rev-vdW-DF2 gives ScAlN2 (R-3m) (12% unlike-species pairs, R-3m ordering) (remark: doubtful: it includes the strain energy of another functional's geometry) a formation energy from the elements of -1.75 eV/atom.
MACE-MPA-0 (machine-learned potential) gives Co3Pt3PdZn (P4mm) a min. optical phonon freq. at Γ (imag. as negative) of 55.15 1/cm.
PET-OMat-S (machine-learned potential) predicts that cadmium thioindate (Aem2) has a relative energy E_rel (reference: I-4 ordering) of 13.52 meV atom⁻¹.
GGA-PBE gives WTiO4 (C2/m) a unit cell dimension a of 9.935 Å, a cell length b of 3.821 Å, a lattice parameter c of 7.956 Å, a ρ_calc of 6.904 g/cc, a ⟨dNN⟩ of 1.964 Å and a cell angle beta (conventional cell) of 109.6 degrees.
GGA-PBEsol predicts that rock-salt RbI (Fm-3m) has a calculated band gap Eg of 3.99 eV. In experiments on it, the band gap is 6.1 eV (rocksalt).
r2SCAN+D3(BJ)-ATM gives VNbO4 (P2_1) (remark: doubtful: it includes the strain energy of another functional's geometry) a formation energy from the elements of -2.81 eV/atom.
GGA-PBE gives CoNi2TeO6 (R3) (+3% biaxial strain in the (0001) plane) (remark: doubtful) a minimum first-shell coordination distance d_min of Te of 2.031 Å and a longest Te bond length in the first coordination shell of 2.040 Å.
PET-OMat-S (machine-learned potential) predicts that GaB3N2P2 (P3m1) has a single-crystal elastic constant C44 of 121.1 GPa.